Computed values

crystal & space group & system & functional & average volume per atom [Å3/atom] & expt. \\
\hline
MoW2Si6 & C222, orthorhombic & (010) in-plane biaxial strain of -1% & PBEsol & 13 & - \\
VNb3TaN5 & R3m, rhombohedral & at 4 GPa & PET-MAD-S 1.6 (machine-learned potential) & 10 & - \\
cubic titanium(IV) sulfide & Fd-3m, cubic & - & MACE-MPA-0 (machine-learned potential) & 20 & TiS2 (C2/m): volume = 39.12 Å³/atom (diffraction) \\
HfTiB4 & P6/mmm & +3.6% uniaxial strain along [0001] & PBEsol & 9 & - \\
cesium strontium chloride (CsSrCl3) & Cm, monoclinic & - & LDA & 33 & - \\
TiTaN2 & P4/mmm, tetragonal & (001) in-plane biaxial strain of +1.6% & LDA & 10 & - \\
InAlAs2 & P3m1, trigonal & - & MACE-MPA-0 (machine-learned potential) & 25 & - \\
InGa3As4 & P-4m2 & - & GFN1-xTB (tight binding) & 24 & - \\
Fe4Hg3O6F6 & I-42m, tetragonal & - & PBE+U & 20 & - \\
InSc3N4 & Pm-3m, cubic & - & PBE & 12 & - \\
β-quartz silicon dioxide & - & uniaxial strain ε = -2% along [11-20] & PBE & 14 & unstrained SiO2 (P6222): volume = 13.23 Å³/atom (diffraction) \\
beta-cuprous chloride & - & - & PET-OMAD-S (machine-learned potential) & 18 & volume = 21.25 Å³/atom (diffraction) \\
FeVO3 & R3c & - & MACE-MPA-0 (machine-learned potential) & 11 & - \\
rock salt hafnium mononitride & Fm-3m, cubic & - & RPBE & 12 & volume = 11.53 Å³/atom (diffraction) \\
Ga4PAsSb2 & I-4, tetragonal & - & r2SCAN & 25 & - \\
SnMg4SiO8 & F-43m, cubic & - & PBEsol & 10 & - \\
MgGeO2 & P4/nmm, tetragonal & - & rev-vdW-DF2 & 13 & - \\
eta-Zn2Mg & - & - & PBE & 17 & volume = 16.23 Å³/atom (diffraction) \\
TiZrCa2O6 & Amm2, orthorhombic & - & PBE & 14 & - \\
caesium lead iodide (CsPbI3) & Pm-3m, cubic & at 2 GPa & LDA & 43 & CsPbI3 (Pnma) at ambient pressure: volume = 44.39 Å³/atom (293 K, diffraction) \\
SrTl & Pm-3m & - & MACE-MPA-0 (machine-learned potential) & 35 & volume = 32.92 Å³/atom (diffraction) \\
VTa3O10 & Amm2, orthorhombic & - & r2SCAN & 16 & - \\
FeMnAs & P-62m, hexagonal & - & LDA & 12 & volume = 13.38 Å³/atom (diffraction) \\
SiGe & Imm2, orthorhombic & - & r2SCAN & 23 & - \\